Q: What does DFT (PBEsol) give for wurtzite GaN (space group P63mc) (+3% biaxial strain in the (11-20) plane)?
A: The volume is 11.9 Å³ per atom.
Experimentally, unstrained GaN (P63mc) has a volume of 11.52 Å³/atom (diffraction).

Q: What does GFN1-xTB (tight binding) give for wurtzite GaAs (space group P63mc)?
A: The elastic constant C44 is 22.58 GPa, the Poisson's ratio (Hill average) is 0.274, the Vickers hardness (empirical estimate) is 4.365 GPa, the longitudinal speed of sound in a polycrystal is 4.316 km/s, the transverse speed of sound in a polycrystal is 2.407 km/s and the elastic Debye temperature is 276.4 K.
Experiment gives GaAs (F-43m) a Poisson's ratio of 0.23, a Knoop hardness of 750 kgf/mm², or 7.35 GPa (50 g load), a longitudinal speed of sound of 5.15 km/s (acoustic velocity for backward Brillouin scattering), a transverse speed of sound of 3.35 km/s (300 K) and a Debye temperature of 344 K (0 K).

Task: estimate the DFT (PBE) result for Mg2LiIr3In2 (space group P-4m2).
Answer: density of states at the Fermi level 0.264 states/eV per atom

Task: estimate the GFN1-xTB (tight binding) result for Si7C6Ge (space group R3m) (at 1 GPa).
Answer: calculated band gap 0.00 eV